Simulation summary

| compound | space group | case | functional | result | measured |
|---|---|---|---|---|---|
| Ca2Pd2In | #15 | - | r²SCAN | solar absorptance αs (flat surface) 36 %; plasmonic FOM (−Re ε/Im ε) at 633 nm 0.66; 633 nm reflectivity 65 %; daylight transmittance at a film thickness of 10 nm 38 % | - |
| KCdP | #129 | - | HSE06 | calculated min. direct gap 1.36 eV | - |
| Y2O2(O2) | #12 | gap: G0W0 | the Bethe-Salpeter equation (on r²SCAN's bands) | BSE-calculated electron–hole binding energy of the lowest-lying spin-singlet exciton 2.022 eV; energy of the first bright exciton relative to the lowest singlet exciton 0.000 meV; E(first non-dark singlet) − E(S1) 0.000 meV; first bright exciton's total oscillator strength 0.16 per nm³; oscillator strength f of the lowest-energy bright exciton, maximized over light polarization 0.5 per nm³; exciton singlet–triplet splitting 1101.9 meV | - |
| Sc3Be8Si2P6 | #164 | - | r²SCAN | theoretical density 2.60 g/cc; decomposition energy (negative if stable) 106 meV per atom; atomisation energy per atom 4.37 eV/atom; density of states at the Fermi energy 0.15 per eV per atom | - |
| KGeH3 | #11 | - | r²SCAN+rVV10 | atomic volume 16.1 Å^3/atom | - |
| half-Heusler HfRhSb | - | - | r²SCAN, averaged at 300 K | average hole effective mass 0.50 mₑ | - |
| ScV3O9 | #155 | - | r²SCAN | atomic volume 17.0 Å^3/atom | - |
| TlPSe2S | Immm | - | HSE06 | calculated min. direct gap 1.86 eV | - |
| CaBe2Ge2-type PrNi2As2 | - | - | PBEsol, quasi-harmonic to first order | average linear thermal expansion coefficient at 300 K (PBEsol) 12.3 10⁻⁶/K; linear thermal expansivity α averaged from 300 K to 1000 K using the PBEsol functional 12.9 10⁻⁶/K; mode-averaged Grüneisen parameter at 300 K calculated with the PBEsol functional 2.00; (∂P/∂T)_V at 300 K from PBEsol 4.85 MPa/K | - |
| BaO | #160 | - | r²SCAN | optical permittivity ε_opt 3.88; lowest zone-center optical phonon frequency -18 cm^-1; highest Γ-point phonon frequency including LO–TO splitting 504 cm^-1 | BaO (rocksalt, Fm-3m): electronic permittivity 3.83 |
| Sn3Sb5Te2 | #166 | - | a learned potential, on a structure that the potential relaxed and DFT didn't | MLIP-relaxed volume (no DFT relaxation) 29.22 Å^3/atom; MLFF formation energy E_form of the MLFF-optimised structure without DFT re-optimisation -0.085 eV/atom; ML-potential decomposition energy (negative if stable, structure relaxed by the potential and not by DFT) 46 meV per atom | - |
| Ca(SCN)2 | #12 | - | r²SCAN+rVV10 | atomic volume 19.0 Å^3/atom | Ca(SCN)2 (C2/c): volume 17.37 Å³/atom (diffraction) |
| Cs2TeI2Cl4 | #2 | - | r²SCAN+rVV10 | ΔHf -1.35 eV/atom | - |
| PbBr2 | #12 | - | r²SCAN+rVV10 | atomic volume 32.0 Å^3/atom | PbBr2 (Pnma): volume 30.34 Å³/atom (diffraction) |
| TlCa2BiTe4 | #47 | - | r²SCAN+rVV10 | atomic volume 33.2 Å^3/atom | - |
| YTe2 | P4/nmm | - | r²SCAN+rVV10 | hyperbolic bandwidth 1.20 eV; CIELAB chroma C*ab 15; L* 59; a* 7; b* color value (+ yellow, − blue) -13; smallest eigenvalue of the plasma frequency tensor 0.25 eV | - |